DFT results

At the r2SCAN meta-GGA level, AgAl3 in P4/mmm (on the lattice of CuAl3) shows an average DOS within approximately ±0.2 eV of the Fermi level of 0.293 states/eV per atom and a Fermi-surface average of v<sub>F</sub> of 11.21 10⁵ m/s.
According to DFT (PBEsol), cubic titania in Fm-3m, No. 225 has a total energy with respect to the P42/nmc structure of 134.5 meV atom⁻¹.
At the PET-OMat-S (machine-learned potential) level, CoNi2Cu in C2/m (+2% biaxial strain in the (001) plane, other dimensions held) shows an E<sub>strain</sub> of 11.15 meV atom⁻¹ and a half-trace of the in-plane stress tensor (compression negative) of 7.778 GPa.
At the SCAN level, SbAgSn<sub>2</sub>Bi<sub>2</sub> in P-6m2, No. 187 (remark: doubtful: the k-mesh, or the interpolation on it, may be too coarse) shows an average DOS within approximately ±0.2 eV of the Fermi level of 0.464 states/eV per atom.
According to DFT-LDA, CuAu-ordered InGaSb2 in P-4m2 (remark: without LO-TO splitting) has an ω<sub>max</sub>(Γ) of 211 cm⁻¹.
At the HSE06@PBE level, HgZnS<sub>2</sub> in Cm, No. 8 (under uniaxial strain of +3% in the [010] direction) shows a computed minimum vertical band gap of 1.520 eV.
At the DFT (PBE) level, Ba2OI2 in Cmmm shows a density of 4.951 g/cc, a mean distance to the closest neighbouring atom of 3.075 Å, a lattice parameter along the a axis of 6.194 Å, a b of 15.10 Å, a lattice parameter c of 3.905 Å and an average nearest-neighbor distance at the 12-coordinate I site of 3.865 Å.
In experiments on unstrained MgF2 (P42/mnm), the volume is 10.87 Å³/atom (diffraction). At the PET-OMAD-S+D3(BJ) (machine-learned potential) level, rutile magnesium difluoride in P4<sub>2</sub>/mnm, No. 136 ((001) in-plane biaxial strain of -1.2%) shows a mean atomic volume of 11 Å³ per atom.